Formula	Symmetry	System	Theory	Remark	Result	measured
Al3 Ga4 In1 Sb8	R3m	at 4 GPa	PBEsol	-	a 4.279 Å; c-axis length 83.77 Å; ρ<sub>calc</sub> 5.434 g/cm³; avg. NN distance r<sub>NN</sub> 2.606 Å; shortest Al–X distance (X in the first shell) 2.612 Å; distance from aluminum to the furthest atom in its first coordination sphere 2.617 Å	-
SnSiC2	P63mc	on the lattice of PbSiC2	B3LYP	-	computed VBM–CBM gap 2.9 eV	-
In1 N3 Sc1 Y1	Imm2	-	r²SCAN	doubtful	hole effective mass m<sub>h</sub>* harmonically averaged over directions 0.632 m₀	-
Ag1 Al2 Ni1	R3m	-1.5% biaxial strain in the (0001) plane	PBE	-	density of states N(E) averaged over approximately E<sub>F</sub> ± 0.2 eV 0.475 states/eV per atom; Fermi velocity averaged over the Fermi surface 5.289 10⁵ m/s; mean in-plane normal stress in the tension-positive convention -3.185 GPa	-
Si5 Sn1	P3m1	on the lattice of GeSi5	GFN1-xTB (tight binding)	-	B<sub>0</sub> 100 GPa	-
Hf2SnSiO8	I-4m2	+1% biaxial strain in the (001) plane	PBEsol	-	volume per atom 12 Å3/atom	-
As3 B4 Sb1	Cm	-3% biaxial strain in the (001) plane, other dimensions held	LDA	-	energy relative to the unstrained structure 30.19 meV atom⁻¹; mean in-plane normal stress in the tension-positive convention -11.87 GPa	-
wurtzite BeSe	P63mc	+3% biaxial strain in the (0001) plane	GW (G0W0@PBE)	-	computed E<sub>g</sub>^dir 4.820 eV	unstrained BeSe (zincblende, F-43m): smallest direct gap 5.5 eV (direct gap at zone centre)
Ru2Ir5Co5	P3m1	+3% biaxial strain in the (10-10) plane, other dimensions held	PBEsol	-	density of states N(E) averaged over approximately E<sub>F</sub> ± 0.4 eV 1.246 states/eV per atom; spin polarisation near the Fermi level -4.49 %; maximum atom-resolved spin moment 1.820 Bohr magnetons; energy relative to the unstrained structure 45.15 meV atom⁻¹; mean in-plane normal stress in the tension-positive convention 17.52 GPa	-
B2 Ir3 Pt3 Zr2	P4mm	-	r²SCAN	-	formation energy from the elements -0.7 eV/atom	-
Ge1 Si7 Ti4	C2	+2% uniaxial strain along [001]	PET-OMat-S (machine-learned potential)	-	energy relative to the unstrained structure 4.615 meV atom⁻¹; axial stress under uniaxial loading (tensile positive) 4.999 GPa	-
D022 TiAl3	I4/mmm	-	r²SCAN	-	B<sub>0</sub> 116 GPa	bulk modulus 97 GPa (ultrasonic pulse echo)
hexagonal lanthanum bromide	-	-	PBE	-	a 8.140 Å; c-axis length 4.498 Å; ρ<sub>calc</sub> 4.872 g/cm³; avg. NN distance r<sub>NN</sub> 3.103 Å	a = 7.971, c = 4.522 Å, density 5.07 g/cm³
HfNbC2	R-3m	-	r²SCAN	-	volume per atom 12 Å3/atom	-
MnP-type platinum silicide	-	+1% uniaxial strain along [100]	PBE	-	volume per atom 15 Å3/atom	unstrained PtSi (Pnma): volume 14.79 Å³/atom (diffraction)
B2 ScAg	Pm-3m	-	PBEsol	-	formation energy from the elements -0.3 eV/atom	formation enthalpy -52.5 kJ/mol
Ge1 O5 W1	I4mm	at 6 GPa	PBEsol	-	volume per atom 15 Å3/atom	-
Si3 Ti1 V1 Zr1	Amm2	+0.75% shear strain between [001] and [010]	PBEsol	-	density of states N(E) averaged over approximately E<sub>F</sub> ± 0.2 eV 0.473 states/eV per atom; energy relative to the unstrained structure 0.307 meV atom⁻¹; shear stress τ 0.867 GPa	-
RuBiFe2O6	R3	-	PET-OMat-S (machine-learned potential)	not the ground state	isotropic shear modulus μ (Hill approximation) 39.45 GPa; VRH Young's modulus 107.2 GPa; single-crystal elastic constant C11 217.3 GPa; single-crystal elastic constant C12 124.0 GPa; single-crystal elastic constant C13 92.75 GPa; single-crystal elastic constant C33 136.9 GPa	-
MgHfO3	P4mm	on the lattice of MgTiO3	GW (G0W0@PBE)	-	computed VBM–CBM gap 3.4 eV	-
La1 Nb2 O8 Y1	C2	+4.5% biaxial strain in the (010) plane, other dimensions held	PBEsol	-	hole effective mass m<sub>h</sub>* harmonically averaged over directions 1.839 m₀; energy relative to the unstrained structure 49.53 meV atom⁻¹; mean in-plane normal stress in the tension-positive convention 12.01 GPa	-
rock-salt ZrN	Fm-3m	+3% biaxial strain in the (001) plane, other dimensions held	r²SCAN	without LO-TO splitting	ω<sub>max</sub>(Γ) 476 cm-1	-
Ag2 Al2 Se3 Te1	C2	-	mBJ	-	electron band mass 0.20 m₀	-
InSb	P4/mmm	at 1.5 GPa	PBEsol	-	a 3.031 Å; c-axis length 5.945 Å; ρ<sub>calc</sub> 7.194 g/cm³; avg. NN distance r<sub>NN</sub> 2.972 Å; shortest In–X distance (X in the first shell) 2.972 Å; distance from indium to the furthest atom in its first coordination sphere 3.031 Å	InSb (zincblende, F-43m) at ambient pressure: density 5.74 g/cm³ (solid at the melting point)